Simulation summary

Crystal  Symmetry  System  Functional  Remark  Result  expt.
Mg2SnBr6  -  nanosheet, biaxial strain ε_∥ = +3%  PBE  -  energy relative to the unstrained cell 8.415 meV/atom; mean in-plane stress, positive in tension 0.920 N/m  -
SrScCu10  P6/mmm  at 4 GPa  CHGNet 0.3.0 (machine-learned potential)  -  volume 14.4 Å³ per atom  -
Ba2BiNbO6  P4/mmm  under 12 GPa pressure  LDA  doubtful  density of states within about 0.2 eV of the Fermi level 0.171 states/eV per atom  -
Cu2S  Pn-3m  -  r2SCAN  -  bulk modulus 71 GPa  -
Co6PtNi  P-6m2  +0.8% [0001] uniaxial strain  SevenNet-l3i5 (machine-learned potential)  -  volume 11.6 Å³ per atom  -
Nb2CAs MAX phase  -  biaxially strained by +0.75% in the (0001) plane  LDA  -  density of states within about 0.2 eV of the Fermi level 0.342 states/eV per atom  -
wurtzite ZnTe  P63mc  -  PBE+D3  -  volume 28.7 Å³ per atom  volume 27.59 Å³/atom (diffraction)
Ru5GeSi2  P2/m  biaxially strained by -2% in the (100) plane  MACE-MPA-0 (machine-learned potential)  -  volume 13.3 Å³ per atom  -
NbAl  Cmmm  -  r2SCAN  -  density 5.978 g/cm³; mean distance to the nearest neighbour 2.818 Å; lattice constant a 3.733 Å; lattice constant b 4.224 Å; lattice constant c 4.224 Å; mean distance from the Nb site to its 14 nearest neighbours 2.997 Å  -
Zn3P2O8  C2/c  +2.4% strain along [010], no Poisson relaxation  PBE  -  energy relative to the unstrained cell 2.005 meV/atom; uniaxial stress, positive in tension 2.429 GPa  -
PbSnO2  Cmc2_1  under 4.5 GPa pressure  HSE06  -  calculated band gap 2.04 eV  -
Sb5GaN4As2  P31m  lattice fixed to that of In5GaN4As2  PBEsol  -  calculated band gap 0.00 eV  -
LaH2F  P6/mmm  -  PBEsol  -  shear modulus (Hill average) 22.52 GPa; Young's modulus (Hill average) 59.98 GPa; elastic constant C11 107.6 GPa; elastic constant C12 31.79 GPa; elastic constant C13 9.08 GPa  -
ilmenite-type MnNiO3  R-3  -  PBEsol  -  net magnetic moment 0.20 μB per atom  saturation moment per atom 0.14 μB (ilmenite, approximate, per formula unit)
MgTiO3  I4/mcm  under 4 GPa pressure  rigid-ion Morse (force field)  -  volume 10.4 Å³ per atom  MgTiO3 (R-3) at ambient pressure: volume 10.26 Å³/atom (diffraction)
Si2N2O  Imm2  -  PBEsol  -  calculated smallest direct gap 4.732 eV  -